{"compound": "triclinic Hg2VO3", "space_group": "No. 2", "method": "r²SCAN", "density [g cm⁻³]": 8.31, "E_compound − E_competing phases [meV per atom]": 7, "E_coh [eV atom⁻¹]": 3.92}
{"compound": "tetragonal InBO2", "space_group": "No. 76", "method": "r²SCAN", "formation enthalpy [eV atom⁻¹]": -1.94}
{"compound": "rhombohedral Pb3BiAuS5", "space_group": "No. 160", "method": "HSE06 with spin-orbit coupling", "fraction of the CBM spin texture along a single axis (HSE06) [%]": 50, "HSE06 spin splitting at the conduction band minimum [meV]": 0.000, "bandgap calculated using HSE06 with SOC [eV]": 0.52, "uniaxial share of the spin texture around the valence band maximum, calculated with HSE06 [%]": 58, "VB-edge spin splitting Δv from HSE06 [meV]": 14, "HSE06 k-linear spin-splitting coefficient at the VBM [eV Å]": 0.16}
{"compound": "C40 NbSi2", "space_group": "P6222", "system": "(10-12) surface", "lab value": "NbSi2 (P6222): work function = 4.2 eV", "method": "GGA-PBEsol", "work function Φ [eV]": 4.79}
{"compound": "trigonal Ge3Te2Cl6", "space_group": "No. 147", "system": "wavelength: 555, thickness: 200", "method": "r²SCAN+rVV10", "a*": -8, "b*": 3, "C*": 9, "flat-surface solar absorptance [%]": 75, "T_vis (daylight, 200 nm thick film) [%]": 5, "width of the hyperbolic energy window [eV]": 0.77}
{"compound": "orthorhombic ZnAl2As2Se", "space_group": "No. 36", "method": "r²SCAN+rVV10", "formation enthalpy [eV atom⁻¹]": -0.66}
{"compound": "orthorhombic Y2W3O12 (yttrium tungstate)", "space_group": "No. 32", "method": "Boltzmann equation in r²SCAN", "wave-like tunneling fraction of the lattice thermal conductivity at 300 K from the Boltzmann transport equation with r2SCAN [%]": 53.96, "highest-to-lowest directional ratio of lattice thermal conductivity κl at 300 K obtained by solving the BTE with r2SCAN force constants": 1.21, "κ_lat along the lowest-conductivity axis (T = 300 K, BTE, r²SCAN) [W m-1 K-1]": 0.87, "average frequency-normalised phonon broadening at 300 K at the r2SCAN level [%]": 5.4, "lattice thermal conductivity (κxx + κyy + κzz)/3 at 300 K (r2SCAN, BTE) [W m-1 K-1]": 0.97}
{"compound": "cubic K2TlAsTe3", "space_group": "No. 198", "system": "(100)-oriented surface", "method": "r²SCAN+rVV10", "IP [eV]": 4.33}
{"compound": "tetragonal In2SbTe", "space_group": "No. 123", "method": "r²SCAN+rVV10", "G-modulus [GPa]": 29, "Young's modulus E [GPa]": 75}
{"compound": "trigonal ordered MgTe0.8Se0.2", "space_group": "No. 156", "method": "r²SCAN+rVV10", "magnetization M [Bohr magnetons per atom]": 0.00}
{"compound": "tetragonal Sn4S5", "space_group": "No. 87", "system": "(001)-oriented surface", "method": "r²SCAN+rVV10", "surface energy [J/m^2]": 0.34}
{"compound": "tetragonal LuZrHgTl5", "space_group": "No. 123", "system": "(112)-oriented surface", "method": "r²SCAN", "work function Φ [eV]": 3.88}
{"compound": "cubic Lu3Au3Sb4", "space_group": "No. 220", "method": "HSE06", "calculated smallest direct band-gap energy Eg,dir [eV]": 1.18, "calculated Eg^SOC [eV]": 0.92}
{"compound": "Sc3SiS2", "space_group": "Immm", "system": "(130) surface", "method": "r²SCAN", "surface energy [J/m^2]": 0.74}
{"compound": "tetragonal Y2Co2C3", "space_group": "No. 115", "method": "r²SCAN", "G-modulus [GPa]": 67, "Young's modulus E [GPa]": 173}
{"compound": "tetragonal CoTe (cobalt(II) telluride)", "space_group": "No. 129", "system": "double counting: fixed, bands: r2scan, kelvin: 600", "method": "r²SCAN+DMFT at 600 K with a fixed double counting", "remark": "with mostly assumed scattering", "electronic contribution to the thermal conductivity of the paramagnetic phase at 600 K (DMFT) [W m-1 K-1]": 20.0}
{"compound": "hexagonal Sc4AsSe3", "space_group": "No. 194", "system": "spin-orbit: if heavy", "method": "phonons alone in r²SCAN, at 300 K", "r2SCAN electron-phonon resistivity at 300 K, SOC-corrected where applicable [μΩ cm]": 31.13, "r2SCAN electron mean free path at 300 K, including any spin-orbit correction [nm]": 7.5}
{"compound": "tetragonal Ba4Bi2Te", "space_group": "No. 122", "system": "temperature: 300", "method": "Boltzmann equation in PET-MAD, on a structure that the potential relaxed and DFT didn't", "coherence fraction κC/κL at 300 K (MLIP, BTE) [%]": 14.00, "4ph share of the total scattering rate of heat-carrying phonons at 300 K (phonon BTE with an ML potential) [%]": 13.4, "Λ at κ_cum/κL = 0.5 (MLP-based phonon BTE, 300 K) [nm]": 12.4, "lattice thermal conductivity κa at 300 K (Boltzmann transport, ML potential) [W m-1 K-1]": 1.05, "κL along b at 300 K (BTE, MLIP) [W m-1 K-1]": 1.05, "c-axis phonon thermal conductivity κph at T = 300 K (Boltzmann transport equation, MLFF) [W m-1 K-1]": 1.06}
{"compound": "cubic BeSc2S4", "space_group": "No. 227", "system": "(100)-oriented surface", "method": "r²SCAN", "remark": "may be polar", "surface energy [J/m^2]": 0.80}
{"compound": "orthorhombic SrMgSnO4", "space_group": "No. 26", "method": "r²SCAN", "high-field saturated carrier velocity from the textbook expression [10⁵ m/s]": 1.49}
{"compound": "cubic AcCrO3", "space_group": "No. 221", "method": "r²SCAN", "atomic volume [Å^3/atom]": 12.2}
{"compound": "TlNbI3Br2Cl", "space_group": "P1", "method": "r²SCAN+rVV10", "atomic volume [Å^3/atom]": 36.3}
{"compound": "rhombohedral BiScO3 (bismuth scandate)", "space_group": "No. 161", "method": "G₀W₀@r²SCAN", "hole complexity factor (G0W0)": 5.2, "single-shot GW effective mass of holes in the lightest direction [m0]": 2.84, "maximum directional hole effective mass (G₀W₀) [m0]": 3.42, "assured hole complexity factor (G0W0)": 3.2, "assured G0W0 hole DOS effective mass [m0]": 6.91}
{"compound": "rutile GeO2", "space_group": "P42/mnm", "system": "temperature: 300", "lab value": "GeO2 (P42/mnm): thermal conductivity = 52.9 W/(m K) (film, 1100 nm, along c, 300 K, time-domain thermoreflectance)", "method": "r²SCAN", "lattice thermal conductivity along the most conductive direction at 300 K (BTE, r2SCAN) [W m-1 K-1]": 62.24, "average lattice thermal conductivity κL at 300 K without isotope scattering (Boltzmann transport equation, r2SCAN) [W m-1 K-1]": 49.33, "r2SCAN BTE 4ph share of heat-carrying phonon scattering at T = 300 K [%]": 2.0, "MFP below which phonons contribute 50% of κ_lat at 300 K (r²SCAN, BTE) [nm]": 61.6, "lattice thermal conductivity along the a axis at 300 K from the Boltzmann transport equation with r2SCAN [W m-1 K-1]": 39.01, "lattice thermal conductivity along the b axis at 300 K (BTE, r2SCAN) [W m-1 K-1]": 39.01}